Calculated properties

PBEsol predicts that orthorhombic CoCuSi2 (space group Pmc21, no. 26) ((001)-plane biaxial strain: +2%) has a longest Si–neighbour distance in the first coordination sphere of 2.651 Å and an out-of-plane strain normal to (001) of -1.952 %.
PBEsol gives trigonal GaAlNP (space group P3m1, no. 156) (-2% axial strain in the [11-20] direction) a mean ε_trans of 0.582 %.
PBEsol gives tetragonal SnGeSi6 (space group P-42m, no. 111) a volume of 22.4 Å^3/atom.
WC gives CaCuO2 (space group P4/mmm) a volume of 11.6 Å^3/atom.
LDA predicts that zinc-blende GaSb (space group F-43m) has a volume of 27.6 Å^3/atom.
PBE+D3(BJ) predicts that tetragonal K2SrH2Br2 (space group P4/mmm, no. 123) has a volume of 31.3 Å^3/atom.
PBE+U predicts that monoclinic Eu3Al2P4 (space group C2/c, no. 15) has a ΔHf of -1.02 eV atom⁻¹.
r2SCAN gives BaPbTi2O6 (space group P4/mmm) a crystallographic density Dx of 7.123 g/cc, a nearest-neighbor distance averaged over all atoms of 2.141 Å, a length of lattice vector a of 3.971 Å, a c-axis length of 7.929 Å and a ⟨d⟩ from the Pb site to its 12 NNs of 2.792 Å.
PBE+SOC gives trigonal K2BiAsSnS6 (space group P3, no. 143) (+3% equibiaxial strain in (0001), other strain components zero) a calculated minimum direct band gap of 1.229 eV.
WC gives cubic TmN (space group Fm-3m, no. 225) an electronic density of states near the Fermi level (within about 0.2 eV) of 2.312 states/eV per atom, an average band velocity magnitude at EF of 0.953 10⁵ m/s, a spin polarisation of the electronic states near the Fermi level of -98.32 % and a largest local magnetic moment (spin contribution) of 1.820 Bohr magnetons.
PBEsol predicts that orthorhombic ScInN2 (space group Cmmm, no. 65) has a lowest optical-branch frequency at the BZ center (negative for an imaginary mode) of 114.8 cm⁻¹.
PBE predicts that monoclinic Ta2PVO10 (space group Pm, no. 6) has a calculated minimum direct band gap of 0.736 eV.
PBEsol gives tetragonal CdSnO2 (space group P4mm, no. 99) (lattice fixed to that of PbSnO2) a calculated minimum direct band gap of 1.050 eV.
GW (G0W0 from PBE) predicts that rhombohedral GaAlAsSb (space group R3m, no. 160) ((0001)-plane biaxial strain: +2%) has a calculated minimum direct band gap of 0.769 eV.
Measurements on Si0.75Ge0.25 (diamond-type random alloy, Fd-3m) find a highest zone-centre phonon of 502 cm⁻¹ (film, 300 K, Raman scattering). LDA gives GeSi3 (space group Pmn21) (+0.75% biaxial strain in the (001) plane) (remark: without LO-TO splitting) a highest-frequency Γ mode without LO–TO splitting of 498 cm⁻¹.
PET-MAD-S 1.6 (machine-learned potential) gives tetragonal HgPbSe2 (space group P4/mmm, no. 123) a volume of 26.8 Å^3/atom.
HSE06@PBE predicts that Mo2SSe2Te (space group P3m1) (+1.5% biaxial strain in the (0001) plane, other dimensions held) has a calculated minimum direct band gap of 1.854 eV.
LDA gives monoclinic YIn2N3 (space group C2/c, no. 15) an electron band mass of 0.13 mₑ.
r2SCAN predicts that monoclinic HfWN2 (space group Cm, no. 8) has an electronic density of states near the Fermi level (within about 0.4 eV) of 0.343 states/eV per atom.
PBE gives GaAlO3 (space group R32) (at 5 GPa) a volume change of -2.206 %.
PBE+U predicts that tetragonal CoNi2F6 (space group P42/mnm, no. 136) has a largest local magnetic moment (spin contribution) of 2.790 Bohr magnetons.
PBEsol predicts that trigonal Zn3STe2 (space group P3m1, no. 156) has a crystallographic density Dx of 5.384 g/cc, a nearest-neighbor distance averaged over all atoms of 2.469 Å, a length of lattice vector a of 4.128 Å, a c-axis length of 10.10 Å and a ⟨d⟩ from the Zn site to its 4 NNs of 2.531 Å.
PBEsol gives tetragonal PbSn4S5 (space group I4/mmm, no. 139) a volume of 24.0 Å^3/atom.
Measurements on unstrained GaN (zincblende, F-43m) find a static permittivity of 9.3. PBE predicts that cubic GaN (+1.5% equibiaxial strain in (001), other strain components zero) has a static dielectric constant ε0 of 11.6.
PBE gives hexagonal AuAgNi2In2 (space group P-6m2, no. 187) a crystallographic density Dx of 10.53 g/cc, a nearest-neighbor distance averaged over all atoms of 2.686 Å, a length of lattice vector a of 4.594 Å, a c-axis length of 5.625 Å and a ⟨d⟩ from the Ni site to its 14 NNs of 2.975 Å.
PBEsol gives orthorhombic NbMnB4 (space group Pmmm, no. 47) (-3% axial strain in the [010] direction) a length of lattice vector a of 3.064 Å, a unit-cell parameter b of 3.070 Å, a c-axis length of 5.243 Å, a crystallographic density Dx of 6.434 g/cc, a nearest-neighbor distance averaged over all atoms of 1.917 Å and a shortest Mn nearest-neighbour distance of 2.288 Å.
AM05 gives rhombohedral Fe4MnNi2 (space group R-3m, no. 166) a calculated band-gap energy of 0.00 eV.
PBEsol gives orthorhombic TaNb3AsP3 (space group Pmm2, no. 25) (uniaxial [100] strain of +1.5%, laterally clamped) a nearest-neighbor distance averaged over all atoms of 2.538 Å, a shortest Ta nearest-neighbour distance of 2.526 Å and a longest Ta–neighbour distance in the first coordination sphere of 2.554 Å.
In experiments on unstrained CuAlS2 (I-42d), the electron mass is 0.12 m_e (single crystal, exciton reflectivity analysis). PBE predicts that chalcopyrite CuAlS2 (space group I-42d) (+4.5% uniaxial strain along [100]) has an electron band mass of 0.20 mₑ.
LDA predicts that Mn3Fe2Ni5 (space group P4/mmm) has a net magnetization of 1.95 Bohr magnetons per atom.
PBE gives ZnSiO3 ilmenite (remark: doubtful: it includes the strain energy of another functional's geometry) an energy relative to the Cm phase of -174.2 meV/atom.
revPBE gives PbHgSSe (space group P3m1) (at 2 GPa) a calculated band-gap energy of 0.42 eV.